First-principles data

Experiment gives Al2O3 (phase not stated) a mean surface energy of 0.905 J/m² (face). Within DFT (PBE), the (100) surface of theta-Al2O3 (C2/m) (17.4 Å film) is found to have a surface energy of 0.62 J/m².

Phosphorus-site silicon in a sheet of Fe2PCl (25% Si-doped) was studied in DFT-LDA (remark: doubtful), where its work function equals 5.37 eV.

Within PET-OMat-S (machine-learned potential), Sc2InN3 (110) (I4/mmm) (film 6.9 angstroms in thickness) is found to have a surface energy of 0.94 J/m².

Within PBE0@PBE, cubic perovskite SrSiO3 is found to have a calculated widest gap near the Fermi level of 5.479 eV and a calculated gap between filled and empty levels of 5.479 eV.

Experimentally, Ge2N2O (Cmc21) has a volume of 13.68 Å³/atom (diffraction). Within DFT (PBEsol), Ge2N2O (Cmc21) is found to have a volume of 14.0 Å³ per atom.

SnHf2GeO8 (P2) was studied in r2SCAN meta-GGA (remark: doubtful), where its hole mass (harmonic mean over directions) equals 1.842 m_e.

CuCdHf2O6 (R3) was studied in revPBE (remark: doubtful: the run may have ended in a false, metastable or unconverged electronic or spin state), where its net magnetic moment equals 0.00 μB per atom.

Within DFT (PBEsol), CoNi2Si6 (110) (Immm) (film 6.2 angstroms in thickness) is found to have a density of states within about 0.2 eV of the Fermi level of 0.170 states/eV per atom.

Within DFT (PBEsol), La2BiO2 (101) (I4/mmm) (film 11.6 angstroms in thickness) is found to have a surface energy of 0.79 J/m².

Within revTPSS, ordered Ta0.5Nb0.5N (C2) (remark: doubtful) is found to have a mean electron effective mass of 0.46 electron masses.

Sulfur-site iodine (site 1 of 2) in ordered ZnS0.8Te0.2 (I-4m2) (12.5% I-doped) was studied in DFT (PBEsol), where its lattice constant a equals 3.965 Å, its lattice constant c equals 27.97 Å, its mean distance from the doped site to its 4 nearest neighbours equals 2.926 Å and its change in volume per atom equals 5.579 %.

antifluorite Li2Se (110) (film 12.8 angstroms in thickness) was studied in HSE06@PBE, where its ionization potential equals 5.83 eV.

The neutral carbon vacancy in TaWC (P3m1) (27-atom cell, μ_i = μ_i(pure element)) was studied in DFT (PBE), where its formation energy equals 1.99 eV.

ThNiIn (10-10) (P-62m) (film 18.8 angstroms in thickness) was studied in r2SCAN meta-GGA, where its surface energy equals 1.48 J/m².

CaAl2Si2 (P-3m1) was studied in DFT (PBEsol), where its density of states within about 0.4 eV of the Fermi level equals 0.150 states/eV per atom.

A sheet of B2CTe (P3m1) (1 monolayer) was studied in rev-vdW-DF2, where its mean distance to the nearest neighbour equals 1.800 Å, its height between the outermost atoms equals 3.160 Å and its lattice constant a equals 3.045 Å.

ordered Sc0.5Al0.25In0.25N (010) (Cm) (film 4.7 angstroms in thickness) was studied in DFT (PBEsol), where its electron affinity equals 3.31 eV.

The (001) surface of cubic RbBH4 (F-43m) (13.9 Å film) was studied in r2SCAN meta-GGA, where its ionization potential equals 6.86 eV.

Br substituting for Se (site 2 of 2) in HfSSe (R3m) (1 in 8) was studied in DFT (PBE), where its lattice constant a equals 7.507 Å, its lattice constant c equals 18.18 Å, its mean distance from the doped site to its 3 nearest neighbours equals 2.808 Å and its change in volume per atom equals -0.444 %.

A neutral Cu-on-Sb antisite in SrCuSb (P63/mmc) (24-atom cell) was studied in r2SCAN meta-GGA (remark: doubtful), where its density of states within about 0.4 eV of the Fermi level equals 0.201 states/eV per atom.

Neutral antisite titanium on the silicon sublattice (6-fold site) in TiIrSi2 (P21/m) (32-atom host supercell) was studied in DFT (PBE), where its density of states within about 0.4 eV of the Fermi level equals 0.546 states/eV per atom.

Ni2RuAl3 (P-3m1) was studied in DFT (PBE), where its density of states within about 0.4 eV of the Fermi level equals 0.514 states/eV per atom, its highest zone-centre vibration of the computed cell equals 352.6 cm⁻¹, its Drude plasma energy (mean over directions) equals 4.991 eV, its Drude plasma energy (in the basal plane) equals 4.977 eV, its Drude plasma energy (along c) equals 5.020 eV and its resistivity times mean free path, ρλ (mean over directions) equals 10.80 10⁻¹⁶ Ω m².

MoSeTe (P63mc) was studied in PBE+D3(BJ), where its mean electron effective mass equals 0.49 electron masses.

A (110) film of NaLaO2 (about 8 Å thick, with dysprosium in place of the outermost lanthanum) was studied in DFT (PBE), where its largest spin moment on one atom equals 4.762 μB.